Calculated properties

Compound & Symmetry & System & Method & Remark & Result & expt. \\
\hline
VRh$_8$ & I4/mmm & external pressure of 6 GPa & r2SCAN & - & DOS within ~0.2 eV of E$_F$ 0.987 states/eV per atom & - \\
Li$_7$NbO$_6$ & R3 & (11$\bar{2}$0)-plane biaxial strain: +2%, cell clamped out of plane & LDA & - & theoretical smallest valence-to-conduction band gap at the same k-point 3.920 eV & - \\
K3SeO4F & I4/mcm & +1.5% shear strain between [100] and [001] & PBE0@PBE & - & theoretical energy gap 6.9 eV & - \\
Cu$_2$BiSbS$_2$F$_4$ & Amm2 & - & B3PW91 & - & theoretical energy gap 3.4 eV & - \\
Ti$_3$NbO$_8$ & Cmmm & - & HSE06 & - & theoretical energy gap 0.0 eV & - \\
WAlO4 & C2/m & +2.4% biaxial strain in the (001) plane & MACE-MPA-0+D3(BJ) (machine-learned potential) & doubtful & mean atomic volume 11 Å³/atom & unstrained WAlO4 (C2/m): volume = 9.78 Å³/atom (diffraction) \\
Cs$_2$NaScCl$_6$ (cesium sodium scandium chloride) & P4/mmm & P4/mmm-type order, 67% pairs of dissimilar atoms & optB86b-vdW & doubtful: it includes the strain energy of another functional's geometry & energy relative to the Fm$\bar{3}$m ordering 37.33 meV atom⁻¹ & - \\
Cs2MgCdP2 & P-4m2 & - & r2SCAN & - & mean atomic volume 30 Å³/atom & - \\